First-principles data

crystal & space group & system & expt. & theory & remark & result \\
\hline
MgZn$_2$N$_2$ & #164 & - & - & PW91 & - & ΔH$_f$ -0.41 eV/atom \\
h-BN & - & - & Young's modulus 84 GPa (hexagonal, ceramic), C11 788 GPa (hexagonal layered, Brillouin scattering), C12 150 GPa (hexagonal), C33 27.6 GPa (hexagonal layered, Brillouin scattering); BN (cubic, F-43m): shear modulus 409 GPa (isotropic average) & GFN1-xTB (tight binding) & - & arithmetic mean of the Voigt and Reuss shear moduli 79.69 GPa; E$_{Hill}$ 197.6 GPa; elastic stiffness c11 843.7 GPa; elastic stiffness c12 240.0 GPa; elastic stiffness c13 1.30 GPa; elastic stiffness c33 10.65 GPa \\
PtAuSi$_2$ & #11 & - & - & SCAN & doubtful: it includes the strain energy of another functional's geometry & ΔH$_f$ -0.36 eV/atom \\
Hf$_4$AlN$_3$ & #194 & - & - & PET-OMat-S (machine-learned potential) & - & ΔH$_f$ -1.47 eV/atom \\
ZrO$_2$ & #137 & ε$_{biax}$ = +1.2% in the (001) plane & - & SevenNet-l3i5 (machine-learned potential) & - & strain-induced change in total energy 5.531 meV/atom; mean in-plane stress (negative in compression) 6.222 GPa \\
AgS4I & I41/a & - & - & PBEsol & - & ΔH$_f$ 0.24 eV/atom \\
Sr$_2$HfPbO$_6$ & #123 & - & - & PBE & - & V/N 14.9 Å³/atom \\
Ge$_2$CO$_2$ & #119 & - & - & PBE+D3(BJ) & - & compression modulus 65 GPa \\